crystal; space group; system; measured; theory; remark; result
GaB2As2P; Amm2; -; -; r²SCAN+rVV10; -; formation energy 0.27 eV/atom
TaMoS4; P-6m2; +2% (0001) biaxial strain, out-of-plane dimension fixed; -; PBE+D3(BJ); -; "density of states within about 0.2 eV of the Fermi level 0.399 states/eV per atom; energy relative to the unstrained cell 11.17 meV/atom; mean in-plane stress, positive in tension 5.055 GPa"
Sc3AlN4; R-3m; +1.5% (10-10) biaxial strain, out-of-plane dimension fixed; -; PET-MAD-S 1.6+D3(BJ) (machine-learned potential); -; "energy relative to the unstrained cell 7.772 meV/atom; mean in-plane stress, positive in tension 7.714 GPa"
W2CuNiAl8; P4/mmm; -; -; LDA (VWN); -; density of states within about 0.4 eV of the Fermi level 0.188 states/eV per atom
rock salt rubidium chloride; -; under 1.5 GPa; RbCl (Fm-3m) at ambient pressure: volume 35.63 Å³/atom (diffraction); r²SCAN; -; volume 33.6 Å³/atom
Ge4SSe3; Pm; uniaxial strain ∥ [001]: +0.5%; -; GLLB-SC; -; electron effective mass 0.27 m_e
GeSnSe4; P-3m1; -; -; PBE+D3(BJ); -; formation energy -0.24 eV/atom
GePbCSn; P3m1; -; -; r²SCAN; -; formation energy 0.77 eV/atom
SrSnTi2O6; P4/mmm; -; -; SevenNet-l3i5 (machine-learned potential); -; volume 12.3 Å³/atom
ZrSi2N4; R3m; -; -; r²SCAN; -; "mean electronic relative permittivity 7.082; long-wavelength refractive index (mean over directions) 2.661; birefringence (extraordinary less ordinary index) 0.243"
CoPd3; Pm-3m; on the lattice of Pd3Ir; -; PW91; doubtful; "density of states within about 0.2 eV of the Fermi level 1.651 states/eV per atom; mean Fermi velocity 2.148 10⁵ m/s"
PbSn4S5; I4/mmm; uniaxial strain ∥ [110]: -1%; "unstrained PbSn4S5 (montesite): density 5.66 g/cm³ (natural, massive; species status uncertain)"; PBEsol; -; "lattice constant a 4.063 Å; lattice constant c 28.90 Å; density 5.865 g/cm³; mean distance to the nearest neighbour 2.837 Å; shortest distance from S to its first shell of neighbours 2.824 Å; longest distance from S to its first shell of neighbours 2.962 Å"